First-principles data

| compound | space group | method | mean atomic volume [A^3/atom] | experimental value |
|---|---|---|---|---|
| ZrTiSe$_2$Te$_2$ | Pm, No. 6 | rVV10 | 27 | - |
| Ta2WMo6 | C2/m | PET-OMAD-S (machine-learned potential) | 16 | - |
| KTl2AgH4 | Imm2 | PBEsol | 18 | - |
| Li$_2$B$_2$Se$_3$S | C2, No. 5 | MACE-MPA-0 (machine-learned potential) | 17 | - |
| half-Heusler ScRhTe | - | PBEsol | 20 | - |
| Ti$_2$ZnAl$_3$ | Cmmm, No. 65 | PBEsol | 15 | - |
| GaS (gallium(II) sulfide) | C2/m, No. 12 | PET-OMAD-S+D3(BJ) (machine-learned potential) | 20 | GaS (P63/mmc): volume = 21.57 Å³/atom (diffraction) |
| SrCa$_2$Zn$_3$ | P4/mmm, No. 123 | PBEsol | 25 | - |